Compound & Space group & Case & Theory & Remark & Result & measured \\
\hline
AuAlSe2 & R-3m & - & HSE06 hybrid DFT & - & calculated electronic band gap 2.0 eV & - \\
ScAlN2 & #160 & uniaxial strain ∥ [0001]: +3% & PET-MAD-S 1.6 (machine-learned potential) & - & E_strained − E_unstrained 10.30 meV/atom; σ (uniaxial, tension positive) 9.034 GPa & - \\
rock-salt hafnium nitride & - & - & PET-OMAD-S (machine-learned potential) & - & polycrystalline P-wave velocity 5.822 km s⁻¹; S-wave velocity of the polycrystalline material 3.369 km s⁻¹; θD from the mean sound velocity 495.1 K & Debye temperature = 421 K (calorimetric) \\
copper indium sulfide & #160 & - & DFT (PBEsol) & without LO-TO splitting & ω_max(Γ) 332 1/cm & CuInS2 (I-42d): highest zone-centre phonon = 328 cm⁻¹ (infrared spectroscopy) \\
La3GeSeS & C2 & - & DFT-LDA & - & DOS within ~0.4 eV of EF 0.397 states/eV per atom & - \\
Mg2Ge4S3Se3 & #8 & - & DFT (PBEsol) & - & E_form -0.6 eV per atom & - \\
Na3AgCl3Br & #221 & - & r2SCAN meta-GGA & without LO-TO splitting & ω_max(Γ) 210 1/cm & - \\
In4GaAsP4 & #44 & - & r2SCAN meta-GGA & - & calculated electronic band gap 0.9 eV & - \\
RbGaF4 & #123 & - & PET-MAD-S 1.6 (machine-learned potential) & - & atomic volume 15 A^3/atom & - \\
AlIn2AuO6 & #2 & - & r2SCAN meta-GGA & without LO-TO splitting & ω_max(Γ) 696 1/cm & - \\
SnPtO4 & P2/m & - & r2SCAN-L & - & calculated minimum direct band gap 0.768 eV & - \\
MgNb2Ni3 & P4/mmm & -1.6% biaxial strain in the (001) plane & MGGAC & - & calculated electronic band gap 0.0 eV & - \\
RhIr3 & #65 & - & DFT (PBEsol) & - & electron-phonon mass enhancement parameter λ 0.402; electron mean free path at 300 K 7.905 nm & - \\
Sn2Ge3S2Te3 & #8 & - & BEEF-vdW & doubtful: it relaxed to a cell whose proportions differ from the given one's by over 8% & E_form -0.2 eV per atom & - \\
α-Ta2C & P-3m1 & - & HSE06 hybrid DFT & doubtful & Fermi velocity averaged over the Fermi surface 4.748 10⁵ m/s & - \\
yttrium scandate & #74 & - & r2SCAN meta-GGA & - & E − E(Pnma) 67.34 meV/atom & - \\
Ti4Fe & I4/m & - & r2SCAN meta-GGA & - & lowest zone-centre optic mode frequency (negative when imaginary) 81.37 1/cm & - \\
zinc-blende aluminum arsenide & - & - & PET-OMat-S (machine-learned potential) & - & E_form -0.5 eV per atom & formation enthalpy = -27.8 kcal/mol (298 K) \\
ZnGa2Te2Se2 & #5 & - & r2SCAN meta-GGA & - & hole conductivity effective mass (directional harmonic mean) 0.270 m_e; Γ-point frequency of the computational cell's topmost phonon branch 235.0 1/cm & - \\
BeGeAs2 & #122 & - & PET-OMat-S (machine-learned potential) & - & E_form -0.2 eV per atom & - \\
cubic MgTi2O4 & - & uniaxial strain ∥ [001]: -1% & r2SCAN meta-GGA & - & mass density 4.056 g cm⁻³; average nearest-neighbor distance ⟨dNN⟩ 1.976 angstrom; d_min(O–first shell) 1.950 angstrom; first-shell O bond distance (max.) 2.046 angstrom; mean strain normal to the load axis 0.381 % & unstrained MgTi2O4 (spinel, Fd-3m): density = 4.05 g/cm³ (pycnometry) \\
Hf6N2O & P-31m & at 7.5 GPa & r2SCAN+rVV10 & - & atomic volume 15 A^3/atom & - \\
Na2YBiTe3Se & #6 & (010)-plane biaxial strain: +2%, cell clamped out of plane & HISS & - & calculated electronic band gap 2.3 eV & - \\
SiSn & #44 & P = 2 GPa & LC-ωPBE & - & calculated electronic band gap 4.3 eV & - \\
La2TeSeH2 & P-6m2 & - & DSH & - & calculated electronic band gap 2.7 eV & - \\
La2AuCu & P4/mmm & - & r2SCAN meta-GGA & - & E_form -0.5 eV per atom & - \\
SnSe2O6 & P21/c & -2.4% biaxial strain in the (100) plane & HSE06 hybrid DFT & - & lowest zone-centre optic mode frequency (negative when imaginary) 35.70 1/cm & - \\
LiPdGa2 & #225 & - & DFT (PBEsol) & - & E_form -0.6 eV per atom & - \\
Na2SrSnCl6 & #146 & - & B3LYP+SOC & - & atomic volume 30 A^3/atom & - \\
Hg3S2Se & #44 & - & HSE06 hybrid DFT & - & E_form -0.3 eV per atom & - \\
dipotassium oxide & #136 & - & DFT (PBEsol) & doubtful & average electronic part of the relative permittivity 3.629; orientationally averaged refractive index in the long-wavelength limit 1.905 & - \\
Zr2PdCu2 & #139 & - & r2SCAN meta-GGA & - & incompressibility 134 GPa & - \\